First-principles data

[mTASK] LiCsCl2 (P4/nmm, tetragonal), (001) slab, film 9.4 angstroms in thickness: ionization energy = 6.29 eV
[HSEsol] InClBr2 (C2, monoclinic), 2D form, 3 layers thick: ionization energy = 8.26 eV
[HSE06] LaRhAsF (P4/nmm), (101) surface, 7.3 Å film: ionization energy = 3.19 eV
[rVV10] AsP3 (Cm, monoclinic), 2D form, 1 ML (remark: doubtful): ionization energy = 6.13 eV
[PBEsol] CdMgS2 (Pna21, orthorhombic), (010) slab, film 4.1 angstroms in thickness: ionization energy = 6.42 eV
[optPBE-vdW] CdI2, mercury at the cadmium position (HgCd) in a sheet, site fraction 1/16: ionization energy = 6.50 eV
[r2SCAN+D3(BJ)] PtSn2S5Se (Cm, monoclinic), 2D form, 2 layers thick (remark: doubtful): ionization energy = 6.32 eV
[r2SCAN] Si2GeSn (Ama2), (100) surface, 6.0 Å film, hydrogen-capped: ionization energy = 4.90 eV
[HSE06] PbClI (P3m1, trigonal), 2D form, 2 layers thick (remark: doubtful): ionization energy = 7.16 eV
[r2SCAN+D3(BJ)] Sb2Se3 (P21/c, monoclinic), 2D form, 2 layers thick: ionization energy = 5.42 eV [experiment: Sb2Se3 (orthorhombic, Pbnm setting, Pnma): ionisation energy = 5.13 eV ((100) face, XPS valence band edge and secondary electron cut-off)]
[HISS] LaBaNO (R3m, rhombohedral), (11-20) slab, film 5.7 angstroms in thickness: ionization energy = 2.89 eV
[r2SCAN] ZrTiI4, neutral Zr vacancy in a sheet, 36-atom cell: ionization energy = 4.45 eV
[N12] Hg2CdTe3 (Cc, monoclinic), (010) slab, film 20.7 angstroms in thickness: ionization energy = 4.67 eV
[HISS] Cu2GeS2Se (Imm2, orthorhombic), (010) slab, film 5.6 angstroms in thickness: ionization energy = 5.92 eV
[r2SCAN+rVV10] avogadrite (KBF4), (100) slab, film 4.3 angstroms in thickness: ionization energy = 9.33 eV
[r2SCAN] SnS (P4/nmm, tetragonal), (001) slab, film 11.8 angstroms in thickness: ionization energy = 4.69 eV [experiment: SnS (Pnma): ionisation energy = 4.71 eV (single crystal, 300 K, XPS)]
[sX-LDA] AuFrSe (Cmcm, orthorhombic), (100) slab, film 10.9 angstroms in thickness: ionization energy = 4.59 eV
[r2SCAN] BeP2 (P41212, tetragonal), (001) slab, film 8.5 angstroms in thickness: ionization energy = 5.61 eV
[HSEsol+SOC] CdGeN2 (Pna21, orthorhombic), (010) slab, film 13.7 angstroms in thickness: ionization energy = 6.42 eV
[r2SCAN] Pb3SeTe2 (P4/nmm, tetragonal), (001) slab, film 18.8 angstroms in thickness: ionization energy = 4.63 eV
[PBEsol] AgNO3 (P21212), (001) surface, 5.1 Å film: ionization energy = 6.72 eV
[r2SCAN] NaAgN2O4 (Fdd2), (100) surface, 9.6 Å film: ionization energy = 5.81 eV
[HSE06] stannite Cu2HgGeTe4 (I-42m), (100) surface, 15.3 Å film: ionization energy = 4.92 eV
[r2SCAN] HfGeSe (P4/nmm, tetragonal), (100) slab, film 11.1 angstroms in thickness: ionization energy = 4.46 eV
[HSE06] Fr2Se, slab cut parallel to the (110) plane, roughly 15 Å in thickness, outermost Fr sites occupied by Rb: ionization energy = 3.84 eV
[HISS+SOC] Al2Ga2P3As (P3m1, trigonal), (11-20) slab, film 7.8 angstroms in thickness: ionization energy = 6.30 eV
[LDA] VCrTlI6 (P312, trigonal), (11-20) slab, film 3.5 angstroms in thickness (remark: doubtful: a label or description may not fit the structure that was computed): ionization energy = 4.95 eV
[rVV10] CoI3 (C2/m, monoclinic), 2D form, 3 layers thick: ionization energy = 5.52 eV
[r2SCAN+D3(BJ)-ATM] Ti2ScKO6 (C2/c, monoclinic), (001) slab, film 11.7 angstroms in thickness: ionization energy = 6.28 eV
[HSE06+D3] ScSiTe3 (P-31m), sheet, 1 layer: ionization energy = 5.83 eV
[r2SCAN] SnSe3 (P21/m), (010) surface, 8.2 Å film: ionization energy = 5.33 eV
[r2SCAN] CuBaAs (I41md, tetragonal), (110) slab, film 4.7 angstroms in thickness: ionization energy = 2.70 eV